DFT results

| Formula | Symmetry | System | Theory | Remark | Result | observed |
|---|---|---|---|---|---|---|
| scheelite-type ZrSiO4 | - | (001) slab, 5.2-Å-thick slab | HSE06@PBE | - | theoretical bandgap energy 6.3 eV | bulk ZrSiO4 (body-centred tetragonal, I41/amd): band gap 6.5 eV (approximate) |
| HfC | #71 | - | SCAN | - | N(E) within ~0.4 eV of E_F 0.129 states/eV per atom | - |
| η-Zr4Ru2N | - | neutral O_i defect, 28-atom cell, chemical potentials of the pure elements | MACE-MPA-0 (machine-learned potential) | - | defect formation enthalpy ΔH_f -4.4 eV | - |
| Ga4AlPAs4 | I-4m2 | (100) surface, 8.0 Å film | HSE06 hybrid DFT | - | IP 5.5 eV | - |
| LiMg3Ag4 | #229 | - | PET-OMat-S (machine-learned potential) | - | volume 18 Å^3/atom | - |
| BN | #187 | O_N defect (site 1 of 2), 1 out of 18 | SevenNet-l3i5 (machine-learned potential) | doubtful: it includes the strain energy of another functional's geometry | substitution energy E_sub -0.9 eV | - |
| cotunnite-type CaH2 | Pnma | - | DFT (PBEsol) | - | theoretical direct band gap 3.558 eV | - |
| PtPdSi | Amm2 | - | DFT-LDA | doubtful: it includes the strain energy of another functional's geometry | ΔE_f -0.7 eV atom⁻¹ | - |
| InGa5Al3Sb3As6 | #157 | - | PET-OMAD-S (machine-learned potential) | - | ΔE_f -0.2 eV atom⁻¹ | - |
| B1 ScS | - | - | DFT (PBEsol) | - | a 5.145 Å; crystallographic density D_x 3.756 g cm⁻³; average nearest-neighbor distance ⟨d_NN⟩ 2.572 Å; closest atom–atom distance 2.572 Å | a = 5.172 Å (300 K, powder X-ray diffraction), density 3.66 g/cm³ (NaCl type, 298 K) |
| CeIr2Si2 | I4/mmm | - | DFT (PBEsol) | - | ΔE_f -1.1 eV atom⁻¹ | - |
| Pd2GeSi | #4 | (100) slab, 4.9-Å-thick slab | DFT (PBEsol) | - | average nearest-neighbor distance ⟨d_NN⟩ 2.462 Å; separation of the film's two opposite outermost atomic planes 3.349 Å; closest atom–atom distance 2.403 Å | - |
| beta-Si3N4 | #176 | (0001) slab, 4.4-Å-thick slab | WC | - | IP 5.8 eV | - |
| TaPtAs2Br2 | Pm | sheet, 1 layer | DFT (PBE) | doubtful | electron work function 4.7 eV | - |
| TaPt3S2Se6 | #6 | - | optB88-vdW | - | N(E) within ~0.4 eV of E_F 0.257 states/eV per atom | - |
| CuNbO3 | R-3c | Mo substituting for Nb, 1 in 8 | DFT (PBEsol) | doubtful | total spin moment m_s of the cell 0.321 Bohr magnetons; largest atomic spin magnetic moment 0.153 Bohr magnetons | - |